Formula; Symmetry; System; measured; Method; Result
LaB2O4Cl; P-1; -; -; GGA-PBE; "mass per unit volume 3.88 g/cc; E_compound − E_competing phases -5 meV per atom; cohesive energy of the solid 6.55 eV/atom"
LiFe(CN2)2; Pnnm, No. 58; -; -; PBE, unrelaxed; "PBE average altermagnetic splitting 0.083 eV; largest altermagnetic band splitting calculated with PBE 0.46 eV; PBE current spin polarization along the optimal direction 31 %; largest on-site moment m_max in GGA-PBE 3.35 μ_B"
U3Ir4Ge4; Immm, No. 71; -; -; r²SCAN; formation enthalpy -0.7 eV/atom
Cs2KAg3P2; R-3m; -; -; r²SCAN; clamped-ion permittivity ε∞ computed with the r2SCAN functional 6.21
ScHCl2; P63/mmc; -; -; HSE; calculated bandgap energy 4.2 eV
Ni3Sb2S2; C2/m; -; -; r2SCAN+rVV10; atomic volume 17 Å3/atom
CaTiAsH; P4/nmm; -; -; r²SCAN; formation enthalpy -0.9 eV/atom
iron trichloride; R-3c, No. 167; -; FeCl3 (R-3): Curie-Weiss temperature -11.5 K; r2SCAN+U+rVV10 fit to orders; "spin-wave bandwidth (total-energy mapping method) 49 meV; Curie–Weiss temperature ΘCW from exchange parameters fitted to magnetic orderings -574 K; magnon velocity from energy mapping 19.3 km s⁻¹"
YBiMn2O6; Pmc21, No. 26; -; -; r²SCAN; net magnetization 0.0 μB per atom
AgSiBTe4; I-4, No. 82; -; -; r²SCAN; net magnetization 0.0 μB per atom
NdTeI; Pmmn, No. 59; -; -; GGA-PBE; formation enthalpy -1.4 eV/atom
GdMg2; P6/mmm, No. 191; -; -; GGA-PBE; formation enthalpy -0.1 eV/atom
Ca3PI3; Pm-3m, No. 221; -; -; r2SCAN+rVV10; formation enthalpy -1.6 eV/atom
TlPb3BiO5; P4/nmm, No. 129; -; -; r2SCAN+rVV10; formation enthalpy -1.2 eV/atom
Sc2AsS; P4/mmm, No. 123; -; -; r²SCAN; net magnetization 0.0 μB per atom
KBeH3; I4/mmm, No. 139; -; KBeH3 (P21/c): volume 16.82 Å³/atom (diffraction); r²SCAN; atomic volume 13 Å3/atom
RbAgPd2F6; R32, No. 155; -; -; HSE; formation enthalpy -1.6 eV/atom
cubic potassium hexabromotellurate(IV); -; -; -; HSE; calculated minimum direct band gap 2.73 eV
WFeC; Pnma, No. 62; non-spin-polarized; -; r²SCAN; bulk modulus B0 348 GPa
LuFeBe4; P-6m2, No. 187; -; -; r²SCAN; "largest site-resolved magnetic moment 2.44 μ_B; saturation magnetization 0.00 T; unsigned degree of spin polarisation at EF 0.0 %; energy of the lowest non-ferromagnetic order relative to the ferromagnetic state -123 meV per magnetic atom"
La4Cr2O4I9; C2/m, No. 12; -; -; r2SCAN+U; "mass per unit volume 4.87 g/cc; E_compound − E_competing phases 48 meV per atom"
Y3Ni13B2; P6/mmm; -; -; r²SCAN; "mass per unit volume 7.74 g/cc; E_compound − E_competing phases 2 meV per atom; cohesive energy of the solid 5.14 eV/atom; density of states at the Fermi level 0.51 per eV per atom"
ordered AuI0.5Br0.5; Cmme, No. 67; gap: HSE06, wavelength: 589, thickness: 500; -; r2SCAN+rVV10 with independent particles and HSE06's gap, at long wavelengths; "independent-particle refractive index in the long-wavelength limit 2.52; static birefringence Δn (IPA) 0.030"
chalcostibite copper antimony disulphide; -; -; density 4.95 g/cm³ (chalcostibite); r²SCAN; "mass per unit volume 4.93 g/cc; cohesive energy of the solid 3.41 eV/atom"
Li2SnSe3; Cc, No. 9; -; -; r²SCAN; formation enthalpy -1.0 eV/atom
Cs3VSe4; I-43m, No. 217; -; -; HSE; calculated bandgap energy 2.3 eV
K2AgCoF6; C2/m, No. 12; -; -; r2SCAN+U; "largest site-resolved magnetic moment 3.08 μ_B; saturation magnetization 0.00 T; energy of the lowest non-ferromagnetic order relative to the ferromagnetic state -15.7 meV per magnetic atom"
disodium tin trioxide; C2/m, No. 12; -; -; GGA-PBE; "mass per unit volume 4.67 g/cc; E_compound − E_competing phases -79 meV per atom; cohesive energy of the solid 4.16 eV/atom"
TaPb2; I4/mmm; -; -; r²SCAN; calculated bandgap energy 0.0 eV
NiMn3S6; P-31c, No. 163; -; -; r²SCAN; "mass per unit volume 4.05 g/cc; E_compound − E_competing phases 45 meV per atom; cohesive energy of the solid 3.97 eV/atom; density of states at the Fermi level 0.33 per eV per atom"
LiLuOF2; Pbcm, No. 57; -; -; GGA-PBEsol; atomic volume 11 Å3/atom
BeMnSiO4; I-4, No. 82; -; -; r2SCAN+U; formation enthalpy -2.7 eV/atom